DFT results

Calculations on a (11-20) surface slab of zinc monoselenide (about 8 Å thick, with Te for the outermost Se) with r2SCAN+D4+SOC yield a valence band maximum below the vacuum level of 5.69 eV.

Calculations on the Sr2HfO4(010) surface (Pbam) (5.2 Å film) with PBE0@PBE yield a computed lowest direct bandgap of 4.943 eV.

Calculations on CsKCd2Cl6 (Fm-3m) with PBEsol yield a formation enthalpy of -1.48 eV per atom.

With PBE, we obtain for a two-dimensional (2D) nanosheet of ordered W0.5Mo0.5O3 (Pmn21) (1 layer) (remark: doubtful) an electron affinity χ of 7.00 eV.

With PBEsol+D3, we obtain for a neutral As vacancy (site 3 of 5) in Ga3Al2As5 (R3m) (40-atom cell, from the pure elements) (remark: doubtful: it includes the strain energy of another functional's geometry) an E_f of 3.37 eV.

Calculations on a two-dimensional (2D) nanosheet of NbMoSe4 (Cm) (2 layers) with r2SCAN+D3(BJ) yield a mean distance to the closest neighbouring atom of 2.546 Å, a thickness excluding van der Waals radii of 9.727 Å and an average interlayer distance d of 6.366 Å.

Calculations on TiIrSi2 (Pmc21) with PBE yield a formation enthalpy of -0.49 eV per atom.

Calculations on a (100) surface slab of TaWMo (about 8 Å thick (on the ordered crystal's own axes)) with LDA yield a density of states within about 0.2 eV of the Fermi energy of 0.971 states/eV per atom.

With LDA, we obtain for the wurtzite aluminium nitride(10-10) surface (8.1 Å film) (remark: doubtful: it includes the strain energy of another functional's geometry) a γ_surf of 2.39 J m-2.

Calculations on Mg2GeSiO6 (R3) with MACE-MPA-0 (machine-learned potential) yield a C44 of 85.19 GPa, a highest phonon frequency at q = 0 for the cell used in the calculation of 712.5 1/cm, a Voigt-Reuss-Hill Poisson ratio ν_VRH of 0.250, a longitudinal acoustic velocity (polycrystalline average) of 8.613 km s⁻¹, a polycrystalline transverse sound velocity of 4.975 km s⁻¹ and a θ_D from elastic constants of 775.0 K.

Calculations on ordered Zr0.75Ti0.25N (Pmmm) with PBE yield a lattice parameter a of 3.198 Å, a lattice constant b of 4.529 Å and a cell length c of 6.394 Å.

Calculations on N substituting for O (NO) (site 2 of 2) in ScGa2AlO6 (R3) (16.7% N) with LDA yield a total magnetization of the cell of 1 Bohr magnetons and a max. atomic spin moment m_s of 0.700 Bohr magnetons.

With vdW-DF-C09, we obtain for a two-dimensional (2D) nanosheet of lanthanum tritelluride (Cmcm) (2 layers) a vacuum work function of 5.32 eV. In the lab, LaTe3 (Cmcm) shows a work function of 4.7 eV (film, 20 nm, (010) face, Kelvin probe force microscopy immediately after exfoliation).

Calculations on the V2HfSi(110) surface (Fm-3m) (8.6 Å film) with PBEsol (remark: doubtful) yield a vacuum work function of 3.34 eV.

With PET-MAD-S 1.6 (machine-learned potential), we obtain for the TiTaSi4(110) surface (F222) (4.2 Å film) a γ_surf of 2.07 J m-2.

Calculations on the (110) surface of B2 PdAl (Pm-3m) (8.7 Å film) with PET-OMat-S (machine-learned potential) yield a γ_surf of 1.07 J m-2.

Calculations on a two-dimensional (2D) nanosheet of HfZrPtS6 with r²SCAN yield a computed VBM–CBM gap of 1.69 eV.

With PBE+D3(BJ), we obtain for a neutral Te vacancy defect (VTe) in 1T-iridium ditelluride (27-atom cell) a density of states within about 0.4 eV of the Fermi energy of 0.539 states/eV per atom.

Calculations on a two-dimensional (2D) nanosheet of ordered In0.5Ga0.5Se (R3m) (1 layer) with PBE+D3(BJ) (remark: doubtful) yield a valence band maximum below the vacuum level of 6.04 eV.

With PBEsol, we obtain for the ordered InP0.5Sb0.5(11-20) surface (R3m) (6.5 Å film) a valence band maximum below the vacuum level of 4.87 eV.

With PW91, we obtain for the Si5C(11-20) surface (P3m1) (5.4 Å film) a density of states within about 0.2 eV of the Fermi energy of 0.276 states/eV per atom.

With PBEsol, we obtain for a neutral Al vacancy in AlSb (F-43m) (32-atom cell) (remark: doubtful: the moment doesn't fit the electron count, so bands are partly filled on this k-mesh) a total magnetization of the cell of 1.887 Bohr magnetons and a max. atomic spin moment m_s of 0.119 Bohr magnetons.

With HSE06@PBE, we obtain for the YSeH(11-20) surface (P-6m2) (7.6 Å film) a valence band maximum below the vacuum level of 5.43 eV.

With PBE+D3(BJ), we obtain for TiSn2SSe5 (P3m1) a computed E_gap (HOMO-LUMO) of 0.000 eV.